Formula	Symmetry	Case	Functional	Remark	Result	experiment
L12 ZrRh$_{3}$	Pm$\bar{3}$m	-	DFT (r2SCAN)	without LO-TO splitting	highest phonon wavenumber at q = 0 (without LO–TO splitting) 211 1/cm	-
radium zinc tungsten oxide Ra$_{2}$ZnWO$_{6}$	Fm$\bar{3}$m	-	HISS	-	electron band mass 1.28 mₑ	-
hafnium tantalum carbide HfTa$_{2}$C$_{2}$	Immm	-	PET-OMAD-S (machine-learned potential)	-	bulk modulus 218 GPa	-
intermetallic Au$_{3}$Zn	P$\bar{6}$m2	-	optB86b-vdW	-	lowest zone-center optical phonon frequency (negative if imaginary) 39.92 1/cm	-
lithium barium titanium oxide Li$_{2}$BaTiO$_{4}$	I$\bar{4}$2m	uniaxial strain ∥ [001]: -0.75%	DFT (PBEsol)	-	cell volume per atom 13.0 Å³/atom	-
In5N2PSb2	Cm	-	hybrid DFT (HSE06)	-	E$_{form}$ 0.12 eV/atom	-
strontium aluminate	C2	(010) in-plane biaxial strain of +1.5%, no out-of-plane cell relaxation	rigid-ion Morse (force field)	-	E$_{strain}$ 2.980 meV/atom; ⟨σ$_{∥}$⟩ (tension positive) 2.325 GPa	-
gallium(III) telluride	I4$_{1}$md	(001) biaxial strain, ε = -0.75%	rev-vdW-DF2	-	cell volume per atom 35.4 Å³/atom	-
cadmium germanium nitride	I$\bar{4}$2d	(001) biaxial strain, ε = +1.6%	DFT (r2SCAN)	-	E$_{strain}$ 3.202 meV/atom; ⟨σ$_{∥}$⟩ (tension positive) 2.503 GPa	-
scandium gallium telluride ScGaTe$_{3}$	Cmc2$_{1}$	-	HSE06+D3(BJ)	-	theoretical direct gap E$_{g}$,dir 0.808 eV; harmonic mean of the directional hole effective masses 0.268 mₑ	-
GeSb$_{2}$Se$_{4}$	R$\bar{3}$m	-	DFT-LDA	-	E$_{form}$ -0.23 eV/atom	-
Ta10NiPt	C2/m	-	DFT (r2SCAN)	doubtful: the cell and its end members may not have kept one structure	mixing energy relative to Ta$_{5}$Pt and Ta$_{5}$Ni in the Cmmm structure -0.601 meV/atom	-
Zr2TiNi	P4mm	-	MACE-MPA-0 (machine-learned potential)	-	E$_{form}$ -0.17 eV/atom	-
indium lead antimonide InPbSb$_{2}$	R$\bar{3}$m	-	AM05	-	E$_{form}$ 0.03 eV/atom	-
Pb3SnSe3Te	R3m	-	hybrid DFT (HSE06)	-	E$_{form}$ -0.51 eV/atom	-
CuGePO	R3m	-	hybrid DFT (HSE06)	-	theoretical direct gap E$_{g}$,dir 1.698 eV; harmonic mean of the directional hole effective masses 0.381 mₑ	-
zirconium molybdenum indium carbide Zr$_{3}$MoIn$_{2}$C$_{2}$	P3m1	-	hybrid DFT (HSE06)	-	E$_{form}$ -0.65 eV/atom	-
MgCd4ZnS6	P3m1	-	DFT (PBEsol)	-	theoretical band gap 1.38 eV	-
tialite (aluminum titanate)	-	+2% [001] uniaxial strain, lateral dimensions fixed	DFT (PBEsol)	-	lowest zone-center optical phonon frequency (negative if imaginary) 147.3 1/cm; average ε$_{∞}$ 4.171; n$_{∞}$ (orientational average) 2.042	unstrained Al2TiO5 (Cmcm): refractive index 2.06 (at 589 nm, greatest principal value)
calcium gold nickel germanide CaAuNiGe$_{2}$	I$\bar{4}$m2	-	optB88-vdW	-	theoretical band gap 0.00 eV	-
rhombohedral potassium niobate	-	(11$\bar{2}$0) biaxial strain, ε = +1.6%	DFT (r2SCAN)	-	cell volume per atom 13.3 Å³/atom	unstrained KNbO3 (P4mm): volume 12.98 Å³/atom (diffraction)
Ir6CrTi	P4/mmm, tetragonal	-	rMS-RPBEl	-	E$_{form}$ -0.47 eV/atom	-
NbMo2Pt	Ama2	-	hybrid DFT (HSE06)	doubtful: it includes the strain energy of another functional's geometry	E$_{form}$ -0.22 eV/atom	-
GaCuAg4As	P4/mmm, tetragonal	-	DFT (PBEsol)	-	elastic constant C$_{33}$ 108.1 GPa; elastic constant C$_{44}$ 45.81 GPa; Poisson's ratio (Hill) 0.402; longitudinal acoustic velocity (polycrystalline average) 3.820 km/s; transverse acoustic velocity v$_{T}$ in polycrystalline form 1.545 km/s; elastic-constant Debye temperature T$_{D}$ 202.8 K	-